Calculated properties

[DFT-PBEsol] orthorhombic Ca2Mn4PbGe3 [Amm2] (remark: without LO-TO splitting): highest phonon wavenumber at q = 0 (without LO–TO splitting) = 294 cm^-1
[rVV10] TiTe2 [P63/mmc] (remark: without LO-TO splitting): highest phonon wavenumber at q = 0 (without LO–TO splitting) = 255 cm^-1
[PET-OMat-S (machine-learned potential)] hexagonal CaBi [P6_3/mmc], biaxial ε∥ = +1.6%, (0001) plane (remark: without LO-TO splitting): highest phonon wavenumber at q = 0 (without LO–TO splitting) = 172 cm^-1
[DFT-r2SCAN] CoNi2Ga3 [P4/mmm], at 2 GPa (remark: without LO-TO splitting): highest phonon wavenumber at q = 0 (without LO–TO splitting) = 244 cm^-1
[DFT-HSE06] CoAl [Pmmn] (remark: doubtful: it relaxed to a cell whose proportions differ from the given one's by over 8%; without LO-TO splitting): highest phonon wavenumber at q = 0 (without LO–TO splitting) = 345 cm^-1
[DFT-r2SCAN] monoclinic ordered CdGeAs0.5P1.5 [C2], +1% [100] uniaxial strain (remark: without LO-TO splitting): highest phonon wavenumber at q = 0 (without LO–TO splitting) = 370 cm^-1
[DFT-PBEsol] tetragonal Ti2AgCu [P4mm] (remark: without LO-TO splitting): highest phonon wavenumber at q = 0 (without LO–TO splitting) = 305 cm^-1
[DFT-PBEsol] Zr5TiSn2 [I4/mmm], +4.5% shear strain between [001] and [110] (remark: without LO-TO splitting): highest phonon wavenumber at q = 0 (without LO–TO splitting) = 213 cm^-1
[DFT-r2SCAN] WMoTiC3 [P-6] (remark: without LO-TO splitting): highest phonon wavenumber at q = 0 (without LO–TO splitting) = 664 cm^-1
[DFT-r2SCAN] monoclinic In2Al2N3Sb [Pm], biaxially strained by +3% in the (100) plane, cell otherwise fixed (remark: without LO-TO splitting): highest phonon wavenumber at q = 0 (without LO–TO splitting) = 679 cm^-1
[DFT-PBEsol] Li2CN2 [I4/mmm] (remark: without LO-TO splitting): highest phonon wavenumber at q = 0 (without LO–TO splitting) = 2062 cm^-1; vs experiment: highest zone-centre phonon 2035 cm⁻¹ (powder, diffuse-reflectance FTIR)
[WC] hexagonal pentacopper silicide [P-62m] (remark: without LO-TO splitting): highest phonon wavenumber at q = 0 (without LO–TO splitting) = 319 cm^-1
[GAM] orthorhombic Ag2GeTe2S [Cmc2_1], under 1 GPa (remark: without LO-TO splitting): highest phonon wavenumber at q = 0 (without LO–TO splitting) = 303 cm^-1
[MACE-MPA-0 (machine-learned potential)] cubic Cr3Al [Pm-3n] (remark: without LO-TO splitting): highest phonon wavenumber at q = 0 (without LO–TO splitting) = 369 cm^-1
[DFT-PBEsol] tetragonal FrInO2 [I-42d], +1% [100] uniaxial strain (remark: without LO-TO splitting): highest phonon wavenumber at q = 0 (without LO–TO splitting) = 655 cm^-1
[DFT-PBEsol] trigonal Lu2ZrN3 [P-3m1] (remark: without LO-TO splitting): highest phonon wavenumber at q = 0 (without LO–TO splitting) = 544 cm^-1